Crystal & Space group & Case & Method & Remark & Result & experimental value \\
\hline
W$_3$S$_4$Se$_2$ & - & two-dimensional structure, +2.4% biaxial strain in its plane & r2SCAN & doubtful & VBM depth below vacuum 5.31 eV & - \\
LaFe$_2$TiO$_6$ & P3m1, #156 & on the lattice of LaLu2TiO6 & r2SCAN+rVV10 & - & average DOS within approximately ±0.2 eV of the Fermi level 0.316 states/eV per atom; spin polarization near the Fermi level -100 %; largest local spin magnetic moment μ$_{spin}$ 3.920 Bohr magnetons & - \\
TiO$_2$(B) & C2/m, #12 & +3.6% uniaxial strain along [001] & r2SCAN & - & calculated bandgap energy 3.02 eV & TiO2 (TiO2 (B), C2/m): band gap 3.0 eV (n-type) \\
PdNiSi$_2$ & P2$_1$/m, #11 & - & r2SCAN & - & average DOS within approximately ±0.4 eV of the Fermi level 0.267 states/eV per atom & - \\
TaNbSe$_5$ & P1, #1 & - & MACE-MPA-0+D3(BJ) (machine-learned potential) & - & isotropic shear modulus μ (Hill approximation) 18.33 GPa; aggregate Young's modulus Y (VRH) 47.75 GPa; Hill-averaged Poisson ratio 0.303; polycrystalline longitudinal sound velocity 3.206 km/s; polycrystalline shear wave velocity 1.705 km/s; elastic-constant Debye temperature T$_D$ 193.6 K & - \\
matlockite-type YOCl & - & -1.5% biaxial strain in the (001) plane & rev-vdW-DF2 & - & hole conductivity effective mass (directional harmonic mean) 0.959 m₀ & - \\
Ag$_2$CdTl & Pmm2, #25 & -3% uniaxial strain along [100] & PBE & doubtful & Fermi velocity averaged over the Fermi surface 9.390 10⁵ m/s; energy relative to the unstrained structure 3.681 meV/atom & - \\
WMoReS$_6$ & - & two-dimensional structure, +2.4% uniaxial strain in its plane, at right angles to a shortest lattice vector & r2SCAN & - & work function Φ 4.49 eV & - \\
HfCo$_2$ & Fd$\bar{3}$m, #227 & - & PBE & doubtful: it includes the strain energy of another functional's geometry & formation enthalpy -0.35 eV atom⁻¹ & formation enthalpy -118 kJ/mol (by direct synthesis calorimetry) \\
Fe6TeSe5 & R3 & - & RPBE & - & largest local spin magnetic moment μ$_{spin}$ 2.820 Bohr magnetons & - \\
CdHg$_5$S$_3$Te$_3$ & P3m1, #156 & - & Stillinger-Weber (force field) & - & mean atomic volume 29.1 Å³/atom & - \\
Si$_3$Ge$_2$Sn & P3m1, #156 & -1.2% biaxial strain in the (10-10) plane & PBEsol & - & calculated bandgap energy 0.00 eV & - \\
TiNi$_6$Ge$_3$Si$_3$ & P$\bar{6}$m2, #187 & - & PET-OMat-S (machine-learned potential) & - & mean atomic volume 12.7 Å³/atom & - \\
Ga$_3$P$_2$As & P3m1, #156 & - & GFN1-xTB (tight binding) & - & mean atomic volume 23.0 Å³/atom & - \\
Ba$_2$SnTiO$_6$ & P4/mmm, #123 & -2% biaxial strain in the (001) plane & PET-MAD-S 1.6 (machine-learned potential) & - & energy relative to the unstrained structure 11.64 meV/atom; average in-plane stress (tensile positive) -7.162 GPa & - \\
CsCl-type RuAl & - & +1.2% biaxial strain in the (001) plane & PBEsol & - & calculated bandgap energy 0.00 eV & unstrained RuAl (Pm-3m): band gap 0 eV (metallic, no gap) \\